When MnTa3S6 [P6322] is calculated with r2SCAN+rVV10, the mean atomic volume is 18 Å3/atom.
We ran r2SCAN with independent particles and HSE06's gap on trigonal calcium magnesium nitride (CaMg2N2) [P-3m1] (gap: HSE06, wavelength: 405, thickness: 500) and found that its variation of the optical absorption onset with polarisation is 0.08 eV, its α at λ = 405 nm is 0.00 per μm, its theoretical maximum solar cell efficiency for a film 500 nm thick is 2.2 %, its high-frequency dielectric constant ε∞ in the independent-particle approximation is 4.85 and its Abbe number (νd) is 15.1.
We ran r2SCAN meta-GGA on rhombohedral InGeTe3 [R-3] and found that its ε∞ is 10.72, its lowest zone-center optical phonon frequency is 39 cm-1, its highest optical phonon frequency for q → 0 including the nonanalytic term is 280 cm-1, its frequency of the softest polar mode is 71 cm-1 and its birefringence in the static limit is 1.886.
When the (110) surface of Ag2PbF8 [C2/m] is calculated with r2SCAN+rVV10 (remark: perhaps lowered by a distortion), the surface formation energy is 0.6 J m⁻².
We ran r2SCAN meta-GGA on orthorhombic Mg3WN4 [Pmn21] and found that its modulus of elasticity in shear is 62 GPa and its modulus of elasticity in tension is 160 GPa.
When tetragonal BeCdSi2As4 [I-4] is calculated with HSE06, on the structure from r2SCANh, the high-frequency dielectric constant (HSE06) is 10.08.
We ran r2SCAN meta-GGA on quicklime (CaO) and found that its lattice thermal conductivity along the a axis at 300 K from the Boltzmann transport equation with r2SCAN is 28.21 W/(m·K), its lattice thermal conductivity along the b axis at 300 K (BTE, r2SCAN) is 28.21 W/(m·K), its c-axis lattice thermal conductivity at 300 K from the Boltzmann transport equation with r2SCAN is 28.21 W/(m·K), its thermal-conductivity-weighted median phonon mean free path at 300 K from r2SCAN BTE calculations is 33.4 nm, its mean κ_lat at 300 K with no phonon–isotope scattering (r2SCAN phonon BTE) is 29.42 W/(m·K) and its relative weight of four-phonon processes in the scattering of heat-conducting phonons at 300 K (r2SCAN Boltzmann transport) is 10.4 %. When CaO (Fm-3m) is measured, the thermal conductivity is 14 W/(m K) (ceramic, pore-free) and the thermal conductivity is 30 W/(m K) (300 K).
When orthorhombic Zr2AlGe [Amm2] is calculated with r2SCAN meta-GGA, the density is 6.10 g/cm3, the energy above the convex hull of competing phases is 12 meV atom⁻¹, the E_coh per atom is 5.48 eV atom⁻¹ and the DOS at EF is 0.46 per eV per atom.
We ran r2SCAN meta-GGA on tetragonal FeAlSi [I4mm] (remark: the magnetic order is undecided) and found that its net magnetic moment μ is 0.0 μ_B/atom.
We ran HSE06 hybrid DFT on orthorhombic GaAlO3 [Pna21] and found that its calculated energy band gap is 5.5 eV. Experimentally, GaAlO3 (alloy, R-3c) has a band gap of 6.45 eV (film, XPS energy-loss onset).
When the (1-10) facet of triclinic Ta3Ni7 [P-1] (no spin) is calculated with r2SCAN+rVV10, the surface formation energy is 3.0 J m⁻².
When RaZr2O5 [C2/m] is calculated with HSE06 hybrid DFT, the calculated Eg^dir is 4.93 eV and the calculated energy gap including spin-orbit interaction is 4.58 eV.
When trigonal Ba3MgTaNbO9 [P3m1] is calculated with r2SCAN meta-GGA, the K0 is 144 GPa.
We ran r2SCAN meta-GGA on tetragonal Cu2InBS4 [I-4] and found that its lattice thermal conductivity along the a axis at 300 K from the Boltzmann transport equation with r2SCAN is 4.34 W/(m·K), its lattice thermal conductivity along the b axis at 300 K (BTE, r2SCAN) is 4.34 W/(m·K), its c-axis lattice thermal conductivity at 300 K from the Boltzmann transport equation with r2SCAN is 4.32 W/(m·K), its thermal-conductivity-weighted median phonon mean free path at 300 K from r2SCAN BTE calculations is 64.2 nm, its mean κ_lat at 300 K with no phonon–isotope scattering (r2SCAN phonon BTE) is 4.38 W/(m·K) and its relative weight of four-phonon processes in the scattering of heat-conducting phonons at 300 K (r2SCAN Boltzmann transport) is 12.8 %.
We ran DFT (PBEsol) on Ti2S [Pnnm] (wavelength: 633, thickness: 10) and found that its minimum plasma frequency over polarization directions is 1.89 eV, its ωp,mid/ωp,max (principal values) is 0.78, its reflectance (633 nm) is 56 %, its LSPR quality factor −ε′/ε″ (λ = 633 nm) is 0.00, its lightness L* is 79 and its CIE a* is 0.00.
When the (001) surface of MgNiIn4 [P4/mmm] (no spin) is calculated with r2SCAN+rVV10, the workfunction is 3.5 eV.
When AuTaO4 [P-1] is calculated with r2SCAN+U, the four-phonon contribution to the total scattering rate of heat-carrying phonons at 300 K (BTE, r2SCAN+U) is 4.0 %.
When ferberite (FeWO4) [P2/c] (start: r²SCAN) is calculated with spin-polarised G₀W₀@r2SCAN, the G0W0 quasiparticle energy of the lowest unoccupied d level measured from EC (r2SCAN start) is 0.00 eV.
We ran derived from AMSET without the carriers' screening of phonons (r2SCAN's bands fitted to HSE06's, with spin-orbit coupling), and from the phonons' Boltzmann equation (r2SCAN+rVV10) on orthorhombic Ba3NbAs3O [Pnma] and found that its figure of merit zT at 600 K and optimal hole doping, with κl scaled from its 300 K value is 0.128.
We ran r2SCAN meta-GGA on the (001) surface of Ti4WN4 [I4/m] and found that its surface formation energy is 1.8 J m⁻².
When RbBi4Se7 [C2/m] is calculated with strained cells' levels (r2SCAN, without spin-orbit coupling), the hole deformation potential is 1.6 eV.
We ran Boltzmann equation in r2SCAN+rVV10 on orthorhombic Cd2ZnTe2Se [Cmc21] and found that its proportion of κ_lat due to interband phonon tunnelling at 300 K (r2SCAN with vdW interactions) is 2.98 %, its max-to-min anisotropy ratio of the phonon thermal conductivity at 300 K from r²SCAN BTE calculations is 1.14, its lowest principal lattice thermal conductivity at 300 K from the phonon Boltzmann equation with r2SCAN force constants is 3.29 W/(m·K), its average frequency-normalised phonon broadening at 300 K from r2SCAN including dispersion interactions is 2.1 % and its average κL at 300 K (BTE, r2SCAN) is 3.51 W/(m·K).
When cubic PTO is calculated with r2SCAN+rVV10, the mean atomic volume is 12 Å3/atom. Experimentally, PbTiO3 (P4mm) has a volume of 12.67 Å³/atom (158 K, diffraction).
When Ba2Zn2As3 [C2/m] is calculated with r2SCAN meta-GGA, the E_form is -1.0 eV atom⁻¹.
We ran r2SCAN meta-GGA on tetragonal HfGe2O6 [P42/mnm] and found that its maximum directional lattice thermal conductivity at 300 K from the Boltzmann transport equation with r2SCAN is 12.05 W/(m·K).
When orthorhombic NdMg4Ga2 [Cmmm] is calculated with Meep, on r2SCAN, the ER of the wire-grid polarizer (WGP) at 365 nm is 25.7 dB and the pass-axis transmittance of the wire grid at 365 nm is 73 %.
When Li4La3Sb4 [Immm] is calculated with r2SCAN+rVV10, the K0 is 49 GPa.
We ran r2SCAN meta-GGA on Zr5CuIn3 [P-62m] and found that its density is 7.43 g/cm3, its energy above the convex hull of competing phases is 35 meV atom⁻¹, its E_coh per atom is 4.72 eV atom⁻¹ and its DOS at EF is 0.82 per eV per atom.
When the (301) surface of Mg2MnPd6 [P42/mnm] is calculated with r2SCAN meta-GGA, the workfunction is 4.5 eV.
When WC-type molybdenum monocarbide is calculated with r2SCAN meta-GGA, the mean atomic volume is 10 Å3/atom.
We ran r2SCAN meta-GGA on Zr4NiP [I422] and found that its E_form is -0.7 eV atom⁻¹.
When tetragonal Fe8Ga [I4/mmm] is calculated with r2SCAN, with independent particles, the extinction coefficient κ of the film at a wavelength of 193 nm is 1.44, the real part of the film's complex refractive index at 193 nm is 1.39 and the layer thickness d (OD = 3, λ = 193 nm) is 76 nm.